First-principles data

monoclinic Ge$_{2}$SeS$_{2}$ (100) in P2$_{1}$/c; DFT (r2SCAN); ionization potential: 6.07 eV
ramsdellite titanium(IV) oxide; r2SCAN+U; computed bandgap: 3.05 eV; vs lab value: TiO2 (anatase, I41/amd): band gap = 3.2 eV
rhombohedral MnAlSi$_{62}$ in R3m; r2SCANh; mass density: 2.34 g/cc; decomposition energy (negative if stable): 56 meV per atom
rhombohedral PbCoMnF$_{6}$ in R3; hybrid DFT (HSE06); magnetic moment per atom: 0.22 Bohr magnetons per atom
hexagonal TlMo$_{3}$Te$_{3}$ in P6$_{3}$/m; r2SCAN+rVV10; cell volume per atom: 25.8 Å^3/atom; vs lab value: volume = 25.20 Å³/atom (diffraction)
chalcopyrite lithium indium disulfide, $\mathrm{Cd_{In}}$; r2SCAN+rVV10, against HSE06's band edges; donor level below the CBM: 2.53 eV; E$_{A}$ − E$_{V}$ of the dopant: 0.77 eV; ionization energy of the deepest defect level, measured from the nearer band edge: 0.77 eV
tetragonal SiB$_{4}$O$_{8}$ in I$\bar{4}$; hybrid DFT (HSE06); cell volume per atom: 18.4 Å^3/atom
AgZn2InTe4 in I-42m, (102) surface; the study of adsorption in HSE06 (starting from r2SCAN+rVV10's structures); HSE06 ΔE$_{ads}$(O): 2.10 eV; HSE06 ΔE$_{ads}$(S): 0.74 eV; HSE06 adsorption energy difference ΔE_O* − ΔE_S*: 1.35 eV
Zr6CO in R32; DFT (r2SCAN); mass density: 6.42 g/cc; decomposition energy (negative if stable): 51 meV per atom; cohesive energy: 6.56 eV per atom; electronic DOS g(E$_{F}$): 0.87 per eV per atom
delafossite LaCuO$_{2}$; hybrid DFT (HSE06); computed bandgap: 3.91 eV
Sr3BiN in Pm-3m; DFT (r2SCAN); E$_{f}$: -1.07 eV per atom
hexagonal calcium monotelluride in P6$_{3}$/mmc; DFT (r2SCAN); cell volume per atom: 32.8 Å^3/atom; vs lab value: CaTe (Fm-3m): volume = 31.93 Å³/atom (diffraction)
orthorhombic CaGdSc$_{4}$O$_{8}$ (010) in Pmn2$_{1}$; DFT (r2SCAN); work function: 3.28 eV
tetragonal KBa$_{5}$(BO$_{3}$)$_{3}$Te in I4/mcm; hybrid DFT (HSE06); computed minimum vertical gap between the valence and conduction bands: 2.25 eV; mass density: 4.91 g/cc
monoclinic La$_{47}$ScNi$_{15}$N in Cm; DFT (r2SCAN); E$_{f}$: -0.19 eV per atom
orthorhombic Cs$_{5}$BaPd$_{9}$Se$_{12}$ in Cmme; DFT (r2SCAN) (remark: the magnetic order is undecided); magnetic moment per atom: 0.00 Bohr magnetons per atom
monoclinic Lu$_{3}$ScCr$_{6}$O$_{24}$ in C2; DFT (r2SCAN); compression modulus: 78 GPa
orthorhombic La$_{2}$Au in Pnma; DFT-PBEsol; mass density: 9.09 g/cc; decomposition energy (negative if stable): -5 meV per atom; electronic DOS g(E$_{F}$): 0.98 per eV per atom
norsethite barium magnesium carbonate in R$\bar{3}$c; DFT (r2SCAN); computed bandgap: 4.96 eV
tetragonal Ba$_{4}$AgAsSe$_{2}$ in P4/mmm; r2SCAN+rVV10; mass density: 5.01 g/cc; decomposition energy (negative if stable): 154 meV per atom; cohesive energy: 4.08 eV per atom; electronic DOS g(E$_{F}$): 0.10 per eV per atom
ThHf2S6 in P-31m; r2SCAN+D4; mass density: 5.70 g/cc; decomposition energy (negative if stable): 101 meV per atom
rhombohedral Cd$_{4}$Te$_{3}$S in R3m; r2SCAN+rVV10; compression modulus: 46 GPa
orthorhombic Zr$_{2}$NbCo$_{4}$Ge$_{2}$Si$_{2}$ in Immm; DFT (r2SCAN); E$_{f}$: -0.63 eV per atom
orthorhombic Mg$_{5}$Sc$_{2}$O$_{8}$ in Immm; DFT (r2SCAN); shear modulus: 107 GPa; E-modulus: 258 GPa